HSE06+D3 run on As2Se3 [P-3m1], +2.4% biaxial strain in the (0001) plane finished: calculated minimum direct band gap = 0.926 eV, E_strained − E_unstrained = 10.48 meV per atom, average in-plane stress (σ_xx + σ_yy)/2 (tensile > 0) = 2.959 GPa [measured: unstrained As2Se3 (phase not stated): smallest direct gap 2.0 eV (single crystal, 300 K, optical absorption)]
B3LYP run on boron nitride [Fmm2, #42], [001]–[100] shear strain: +4.5% finished: calculated minimum direct band gap = 6.295 eV [measured: BN (hexagonal (h-BN), P63/mmc): smallest direct gap 6.45 eV (film, doped, 300 K, photocurrent excitation spectroscopy)]
hybrid DFT (HSE06) run on B3PAsSb [P3m1, #156], -1.6% [0001] uniaxial strain finished: calculated minimum direct band gap = 2.199 eV
hybrid DFT (HSE06) run on SrPt3O6 [Cmmm, #65] finished: calculated minimum direct band gap = 0.885 eV
HISS+SOC run on AlInGa2As3Sb [Amm2] finished: calculated minimum direct band gap = 0.593 eV
ωB97X run on SnGeSi6 [Pmm2, #25] finished: calculated minimum direct band gap = 5.229 eV
DFT (PBEsol) run on chalcopyrite ZnSiAs2 [I-42d], at 2 GPa finished: calculated minimum direct band gap = 0.978 eV [measured: ZnSiAs2 (chalcopyrite, I-42d) at ambient pressure: smallest direct gap 2.12 eV (300 K, A transition, pseudodirect material)]
DFT (PBEsol) run on PbTiS3 [P4mm] (remark: doubtful: the gap is so narrow that the bands may be crossed or inverted) finished: calculated minimum direct band gap = 0.731 eV
TASK run on OsSi4P4 [P1, #1] finished: calculated minimum direct band gap = 2.373 eV
GW (G0W0 from r2SCAN) run on MgCdZn2Te4 [Amm2, #38] finished: calculated minimum direct band gap = 2.331 eV
DD-RSH-CAM run on Mg4O3F2 [C2/m, #12] finished: calculated minimum direct band gap = 9.095 eV
hybrid DFT (HSE06) run on NaCaAs [F-43m, #216] finished: calculated minimum direct band gap = 2.373 eV
HSE06+D3(BJ) run on aluminium monotelluride [R3m, #160], 1.5 GPa finished: calculated minimum direct band gap = 2.455 eV
HISS run on Ba3Zn2O5 [Immm] finished: calculated minimum direct band gap = 1.875 eV
DFT-LDA run on Ca2MgBiAs [Cmc21, #36] finished: calculated minimum direct band gap = 0.718 eV
GW (G0W0 from HSE06) run on Zn2TiO4 [P-3m1] finished: calculated minimum direct band gap = 5.240 eV [measured: Zn2TiO4 (cubic inverse spinel, Fd-3m): optical gap 3.44 eV (direct Tauc plot, phase assigned within multiphase powder, diffuse reflectance Tauc plot)]
QSGW run on LiF2H [P63/mmc] finished: calculated minimum direct band gap = 14.80 eV
LAK run on Mg5S4Te [I-4m2, #119] finished: calculated minimum direct band gap = 2.813 eV
hybrid DFT (HSE06) run on MgHg3S2Te2 [Amm2, #38] finished: calculated minimum direct band gap = 0.524 eV, harmonic average of the effective mass of holes over crystal directions = 0.140 m_e
HSE12s run on Pb5SSe2Te2 [R3m, #160] finished: calculated minimum direct band gap = 0.802 eV, harmonic average of the effective mass of holes over crystal directions = 0.141 m_e
MN15 run on InGaBP3 [P3m1, #156] finished: calculated minimum direct band gap = 2.535 eV
B3PW91 run on PbBi2HfO6 [R3, #146] finished: calculated minimum direct band gap = 3.958 eV
hybrid DFT (HSE06) run on Bi4SeTe5 [R-3m], +0.8% uniaxial strain along [1-100] finished: calculated minimum direct band gap = 0.666 eV
hybrid DFT (HSE06) run on BaNa2SnS2Se2 [C2, #5] finished: calculated minimum direct band gap = 3.245 eV